| formula | space group | functional | volume [Å³ per atom] | measured |
|---|---|---|---|---|
| Ba9La2Ti12O36 | P3m1 | r2SCAN | 12.9 | - |
| Hf2CoCuSn2 | I-42d | r2SCAN | 19.0 | - |
| LiIr2SnSi2 | P6_3/mmc | r2SCAN | 14.9 | - |
| hexagonal rhodium monoboride | - | r2SCAN | 10.1 | - |
| Pd6BH3 | P31m | r2SCAN | 10.9 | - |
| LiPd3Ge2O6 | C2/m | r2SCAN | 10.8 | - |
| CaSn2O5 | Cmcm | HSE06 | 14.2 | - |
| Ta2MoO6 | P4_2/mnm | r2SCAN | 11.8 | - |
| Hg6Cd2ZrTi7O24 | R3 | r2SCANh | 11.6 | - |
| AcPb3 | Pm-3m | r2SCAN | 32.2 | - |
| FeTe2 | Pa-3 | r2SCAN+rVV10 | 23.6 | FeTe2 (Pnnm): volume 21.44 Å³/atom (diffraction) |
| YMg5Al9C10 | Cm | r2SCANh | 11.8 | - |
| RuSb4 | P2_1/c | r2SCAN+rVV10 | 25.1 | - |
| La2SiP2O2 | Ibam | r2SCAN | 19.4 | - |
| PtAu2Al6 | Immm | r2SCAN | 17.8 | - |
| Pt3Bi2Sb | P6_3/mmc | r2SCAN+rVV10 | 22.1 | - |
| FeTiTe | F-43m | r2SCAN | 16.6 | - |
| ReRuAl | P4mm | PBEsol | 13.7 | - |
| GaAl3B4 | R-3m | r2SCAN | 10.5 | - |
| C11b niobium disilicide | - | PBEsol | 14.5 | NbSi2 (P6222): volume 14.60 Å³/atom (diffraction) |
| Zn4SiO6 | P2_1 | r2SCAN | 12.1 | - |
| BP | P63/mmc | r2SCAN+rVV10 | 17.6 | BP (F-43m): volume 11.68 Å³/atom (diffraction) |
| Sr6ScAl(BO3)6 | R-3 | r2SCAN | 11.8 | - |
| CdGa2SiN4 | Pmn21 | r2SCAN+rVV10 | 11.5 | - |